Calculated properties

Formula  Symmetry  Case  Functional  Remark  Result  measured
B2Na2Ni2O7  Cc  -  r2SCAN  -  magnetic moment 0.00 μB/atom  -
B2 LiMg  Pm-3m  -  PBEsol  -  elastic constant C44 29.55 GPa; Poisson's ratio (Hill average) 0.235; longitudinal speed of sound in a polycrystal 6.159 km/s; transverse speed of sound in a polycrystal 3.626 km/s; elastic Debye temperature 442.1 K  -
W4Se5Te3  Cm  +1.6% biaxial strain in the (100) plane  r²SCAN0  -  theoretical smallest direct gap 1.735 eV  -
HfS8Zr3  P-43m  -  r2SCAN  -  electron effective mass 0.51 m_e  -
GaIn3SSe3  P3m1  at 4 gigapascals  rVV10  without LO-TO splitting  highest zone-center phonon 280 cm-1  -
CsCl-type LiAu  Pm-3m  -  PBE  -  volume 15.3 Å³/atom  -
AgBiO2  Pmc21  -2% biaxial strain in the (001) plane  PBE  -  longest distance from Ag to its first shell of neighbours 2.553 Å  -
Al2HfO6Sr  R32  -  PBEsol  doubtful: it includes the strain energy of another functional's geometry  formation energy -3.11 eV/atom  -
RbC8  Fddd  at 4 GPa  SevenNet-0 (machine-learned potential)  -  volume 12.7 Å³/atom  -
alpha-quartz O2Si  P3221  uniaxial [0001] strain of +2%  non-SCC DFTB (tight binding)  -  energy relative to the unstrained cell 1.064 meV/atom; uniaxial stress, positive in tension 1.364 GPa  -
HfNbO8V2  P2  -  PBEsol  -  volume 12.1 Å³/atom  -
Pb5SSe4  R-3m  -  PBE  -  theoretical band gap 0.45 eV  -
Al5AuW2  P4/mmm  -  PBE  -  volume 15.7 Å³/atom  -
R8 Si  -  uniaxial [0001] strain of -1%  SCC-DFTB (tight binding)  -  volume 18.1 Å³/atom  unstrained Si (Fd-3m): volume = 20.02 Å³/atom (298 K, diffraction)
Co7MgO8  P3m1  -  SevenNet-0 (machine-learned potential)  not the ground state  lowest optical phonon at the zone centre (negative if imaginary) 33.19 cm⁻¹  -
Ni7Pd  Fm-3m  -  PBEsol  -  volume 11.0 Å³/atom  -
Ge3O8Si  C2  -0.8% isotropic strain within the (010) plane  PET-MAD-S 1.6 (machine-learned potential)  -  energy relative to the unstrained cell 0.248 meV/atom; mean in-plane stress, positive in tension -0.352 GPa  -
Ge2MgO5Zr  P3m1  -  rVV10  -  volume 15.4 Å³/atom  -
CN3V2W2  Pmm2  -1% isotropic strain within the (001) plane  PBEsol  -  density of states within about 0.2 eV of the Fermi level 0.287 states/eV per atom; energy relative to the unstrained cell 5.391 meV/atom; mean in-plane stress, positive in tension -8.808 GPa  -
SeTeZn2  P-4m2  -1% isotropic strain within the (100) plane  PBE  -  lowest optical phonon at the zone centre (negative if imaginary) 58.16 cm⁻¹  -
Ru2Ta  Fd-3m  -  PET-MAD-S 1.6 (machine-learned potential)  -  formation energy -0.08 eV/atom  -
MnZnS2  Cm  -0.5% biaxial strain in the (001) plane  PBE  -  lattice constant a 6.592 Å; lattice constant b 3.862 Å; lattice constant c 6.791 Å; density 3.743 g/cm³; mean distance to the nearest neighbour 2.344 Å; shortest distance from Mn to its first shell of neighbours 2.337 Å  -
Al4As3Sb  P-43m  -  r²SCAN+D3(BJ)  -  volume 24.1 Å³/atom  -
O4SZn2  P2/c  +0.75% isotropic strain within the (001) plane  MACE-MPA-0+D3(BJ) (machine-learned potential)  -  volume 14.5 Å³/atom  -
SnSiO4  Cmmm  +2.4% biaxial strain in the (001) plane  LDA  -  energy relative to the unstrained cell 14.23 meV/atom; mean in-plane stress, positive in tension 9.244 GPa  -
O3PbZr  P4mm  -1% isotropic strain within the (001) plane  PET-MAD-S 1.6 (machine-learned potential)  -  energy relative to the unstrained cell 2.065 meV/atom; mean in-plane stress, positive in tension -2.281 GPa  -
full-Heusler Ga2LiRh  -  -  PET-OMAD-S (machine-learned potential)  -  formation energy -0.57 eV/atom  -
CuPt-ordered Ga2PAs  R3m  +2.25% biaxial strain in the (0001) plane, other dimensions held  GFN1-xTB (tight binding)  without LO-TO splitting  highest zone-center phonon 291 cm-1  -
Co2CrCuO4  C2/m  +0.5% isotropic strain within the (001) plane  PBEsol  -  volume 10.0 Å³/atom  -
CaO2Sr  P-6m2  lattice fixed to that of BaCaO2  PBEsol  -  theoretical band gap 2.69 eV  -
MnO3V  R-3  at 1.5 gigapascals  PBEsol  -  magnetic moment 0.80 μB/atom  -
Si2Sn  I-4m2  -1.5% isotropic strain within the (001) plane  LDA  -  volume 23.2 Å³/atom  -